Computed values

Calculations on a short-circuited TiN(111)/AlN(0001)/TiN(111) capacitor with a wurtzite film and Ti-terminated electrodes (NaCl-type TiN strained onto a film of 12 cation planes, sharp-interface monodomain model, first plane at the tail of the polarization vector) with r2SCAN+rVV10 (remark: not checked against measurements) yield a DOS(E_F) of cation plane 7 of 5.8e-07 per eV per cation, a DOS(E_F) of cation plane 8 of 3.3e-06 per eV per cation, a DOS(E_F) of cation plane 9 of 2.5e-05 per eV per cation, a DOS(E_F) of cation plane 10 of 0.00015 per eV per cation, a DOS(E_F) of cation plane 11 of 0.0014 per eV per cation and a DOS(E_F) of cation plane 12 of 0.0037 per eV per cation.

With ωB97M-V//ωB97X-D3(BJ), we obtain for the gas-phase dissociative ionization e⁻ + InMe2(OCH2CF3) → InMe2⁺ + OCH2CF3 + 2 e⁻ (remark: not checked against measurements) a thermodynamic energy threshold E_thr at 0 K of 9.53 eV.

With transition-state theory with Eckart tunneling on ωB97M-V//ωB97X-D3(BJ), we obtain for the gas-phase reaction SiCl3(CH2CH2CH3) + Si(OH)3(Si(OH)3) → Si(OH)3(SiCl2(CH2CH2CH3)) + SiCl(OH)3 (second reactant: a molecular model of an oxygen vacancy, which is an Si-Si bond; surface modeled: silica) (remark: not checked against measurements; another of the model's groups binds in the highest saddle, which may lie too low) a log10 k_HPL at 100 °C (k in cm³/molecule/s) of -47.4, a log10 k_HPL at 200 °C (k in cm³/molecule/s) of -41.1, a log10 k_HPL at 300 °C (k in cm³/molecule/s) of -37.0 and a log10 k_HPL at 400 °C (k in cm³/molecule/s) of -34.1.

Calculations on one gold atom on an unsupported, defect-free monolayer of 1H-WS2 with HSE06+rVV10 on r2SCAN+rVV10 geometries (remark: not checked against measurements) yield a penetration barrier through the sheet from the landing site of 6.88 eV.

Calculations on the asymmetric 26.5° grain boundary (7 -12 4)/(-13 -6 2) (Σ19) in fcc Rh with PBEsol + Landauer transport (remark: the same calculation in r2SCAN missed its lab check) yield a resistance-area product of 0.423 fΩ m², an average probability that an electron coming from the (7 -12 4) grain is reflected of 49.2 %, an average probability that an electron coming from the (-13 -6 2) grain is reflected of 50.0 % and an areal Landauer conductance of 1.172 ×10¹⁵ S/m².

Calculations on the gas-phase reaction Ag(hfac)(OH2) → Ag(hfac) + H2O (hfac: hexafluoroacetylacetonato) with a collision-limit estimate on PBE0-D3(BJ) (remark: not checked against measurements) yield a maximum possible log10 k∞ at 200 °C, k∞ in s⁻¹ of 10.1, a maximum possible log10 k∞ at 300 °C, k∞ in s⁻¹ of 11.2 and a maximum possible log10 k∞ at 400 °C, k∞ in s⁻¹ of 12.0.

Calculations on an O atom (neighbours Ga at 1.87 Å (which has 4 O), Ga at 1.89 Å (4 O), Zn at 1.90 Å (4 O); 2.84 Å from the defect) at an O vacancy holding one H (charge +1; as H on metal; the missing O was bonded to 3 Ga; nearest metals Ga at 1.7 Å, Ga at 2.0 Å, Ga at 2.7 Å, Zn at 3.2 Å and Zn at 3.2 Å) in amorphous Ga-Zn oxide (Ga:Zn = 1:1) with r²SCAN (remark: such values missed their lab check; a learned potential made the glass) yield an electric quadrupole coupling constant C_Q of the O-17 nucleus of 5.77 MHz and a η (EFG) of 0.24.

With HSE06 on r2SCAN geometries, we obtain for a Ga atom (bonded to 4 O; to 5 O without the defect; 2.19 Å from the defect) at an O vacancy holding two H (charge +2; as one H on metal and a hydroxyl; the missing O was bonded to 2 In and 2 Ga; nearest metals Ga at 1.8 Å, Ga at 2.2 Å, In at 2.4 Å, In at 2.5 Å and Zn at 3.5 Å) in amorphous In-Ga-Zn-O (In:Ga:Zn = 4:2:3) (remark: such values missed their lab check; a learned potential made the glass) a ⁷¹Ga quadrupolar coupling constant C_Q of 26.2 MHz.

With CCSD(T)//ωB97X-D3(BJ), we obtain for the gas-phase dissociative ionization e⁻ + AlMeI → AlI⁺ + CH3 + 2 e⁻ (remark: not checked against measurements) a thermodynamic energy threshold E_thr at 0 K of 10.21 eV.

As measured, Si2Ti (Fddd) has a work function of 4.53 eV (photoemission in ultrahigh vacuum). Calculations on the (0 1 0) Si2Ti surface [Fddd, No. 70] (outer planes as cut: Ti/Si/Si/Ti at depths of 0.0/0.7/1.4/2.1 Å, axes: 4.8 × 8.3 × 8.5 Å) with r2SCAN+rVV10//rev-vdW-DF2 (remark: not checked against measurements) yield a work function Φ of 3.28 eV.

With HSE06 on r2SCAN geometries, we obtain for an O atom (bonded to 2 In and 1 Ga; to 2 In, 1 Ga and 1 Zn without the defect; 3.55 Å from the defect) at an O vacancy holding one H (charge -1; as H on metal; the missing O was bonded to 2 In and 1 Zn; nearest metals In at 1.9 Å, Zn at 2.2 Å, In at 2.2 Å, Ga at 3.3 Å and Ga at 3.6 Å) in amorphous InGaZnO4 (remark: such values missed their lab check; a learned potential made the glass; it may ionize in a larger cell; metals trap two of the electrons, and in HSE06 such forms are almost never as stable as charge +1; includes a lasting rearrangement of the glass) an electric quadrupole coupling constant C_Q of the O-17 nucleus of 3.45 MHz.

With transition-state theory on r2SCAN+rVV10, we obtain for tetrakis(dimethylamido)hafnium adsorbed on 0.50 ML O/Mo(110) in the (2×1) phase (3-fold hollow sites) (supercell area of 1.12 nm²) (remark: not checked against measurements; the adsorbed molecule has a nearly broken bond) an Arrhenius E_des for intact molecular desorption at 250 °C of 3.22 eV, a log10 of the frequency factor for molecular desorption in s⁻¹ at 250 °C of 23.9, a log10 of the first-order rate constant for molecular desorption in s⁻¹ at 150 °C of -14.4, a log10 of the first-order rate constant for molecular desorption in s⁻¹ at 250 °C of -7.1, a log10 of the first-order rate constant for molecular desorption in s⁻¹ at 350 °C of -2.1 and a log10 of the first-order rate constant for molecular desorption in s⁻¹ at 450 °C of 1.4.

Calculations on N in place of O at the 180° domain wall on (010) in polar orthorhombic (Pca21) HfO2 (with the tetragonal pattern reversed and the polar layers in register, which is locally Pbca, charge -1, defect at (0.25, 0.75, 0.25) of the non-polar parent's cell, 3-fold O site, one defect per 53 Å² of wall, wall moving with oxygen crossing the cation plane) with HSE06 on r2SCAN+rVV10 geometries (remark: not checked against measurements) yield a pristine-wall migration barrier for the same area of wall of 0.930 eV.

Calculations on a free pair of neutral copper and selenium atoms (pair potential normalized to the Coulomb repulsion of the bare nuclei, lowest electronic state obtained) with scalar-relativistic r2SCAN (remark: not checked against measurements) yield a V(r)/[Z₁Z₂e²/(4πε₀r)] at a separation of 2 Å of -0.000395.

With RPBE-D3//r2SCAN+rVV10, we obtain for AlMe3 adsorbed on bare Ge(111), with adatoms and rest atoms (2×2) (coverage 0.60 per nm², reacted: split into AlC2H6 (on Ge) and CH3 (on Ge), 1 Al-C bond opened) (remark: the same calculation in r2SCAN+rVV10 missed its lab check; counts from the monomer, though the vapour can be largely dimers; other products may be lower) a reaction energy for chemisorption from the gas, with reaction at the surface (negative = exothermic) of -1.31 eV.

With LAK on r2SCAN geometries, we obtain for an O atom (neighbours Ga at 1.82 Å (which has 3 O), Ga at 1.89 Å (4 O), In at 2.12 Å (6 O); 3.03 Å from the defect) at an O vacancy (charge +1; the missing O was bonded to 1 In and 2 Ga; nearest metals In at 2.1 Å, Ga at 2.2 Å, Ga at 2.4 Å, Ga at 3.2 Å and In at 3.8 Å) in amorphous In-Ga-Zn-O (In:Ga:Zn = 3:2:1) (remark: a learned potential made the glass; this form is never the stable one in HSE06) a s-orbital spin population in the atom's PAW sphere of 0.008 electrons and a p-orbital spin population in the atom's PAW sphere of 0.059 electrons.